GGA-PBEsol gives Hf4CdGaC2 in P-6m2 a volume of 16.5 Å³ per atom.

r²SCAN+U+rVV10 gives Sr2CoO2I2 in I4/mmm a volume of 23.1 Å³ per atom.

r²SCAN predicts that La3ZnTiS7 in P63 has a volume of 23.4 Å³ per atom.

r²SCAN predicts that NaZnSnSb in P2_12_12_1 has a volume of 26.5 Å³ per atom.

r²SCAN+rVV10 gives (O2)SbF6 in C2/m a volume of 15.2 Å³ per atom.

r²SCAN predicts that BaSrAgInP2H2 in Pmna has a volume of 20.9 Å³ per atom.

HSE06 gives GaAlP2 in P-4m2 a volume of 20.4 Å³ per atom.

r²SCAN+rVV10 gives half-Heusler LiInSi a volume of 20.0 Å³ per atom.

r²SCAN+U predicts that Rb2Cu2O3 in Ima2 has a volume of 22.1 Å³ per atom.

r²SCAN predicts that Ge4Mo3N9 in R3m has a volume of 11.4 Å³ per atom.

r²SCAN+U gives MnAl2GeO6 in R3 a volume of 9.3 Å³ per atom.

HSE06 predicts that Zr3SnO8 in P2 has a volume of 12.2 Å³ per atom.

r²SCAN predicts that Y3ZrO in Pm-3m has a volume of 23.3 Å³ per atom.

r²SCAN predicts that BaSrCeO4 in Pmc21 has a volume of 17.5 Å³ per atom.

rev-vdW-DF2 gives Tl2SrTe2 in P-3m1 a volume of 38.0 Å³ per atom.

GGA-PBEsol gives WNiB in Pnma a volume of 10.2 Å³ per atom.

r²SCAN+rVV10 gives Ti2N2ICl in Pmma a volume of 22.1 Å³ per atom.

r²SCAN predicts that V2PdAg2N in P-3m1 has a volume of 13.5 Å³ per atom.

r²SCAN predicts that PbTiWO6 in P2_1/c has a volume of 12.4 Å³ per atom.

optB86b-vdW gives PbS in P4/nnc a volume of 26.8 Å³ per atom. In experiments on PbS (Fm-3m), the volume is 25.86 Å³/atom (120 K, diffraction).

r²SCAN predicts that HfTa13C7 in P3 has a volume of 13.9 Å³ per atom.

r²SCAN predicts that ZnGaGeN3 in P2_1 has a volume of 11.3 Å³ per atom.

r²SCAN+rVV10 predicts that K2SrMo2O8 in R-3m has a volume of 16.1 Å³ per atom.

r²SCAN+U gives LaGdCuTiO6 in P2_1 a volume of 12.1 Å³ per atom.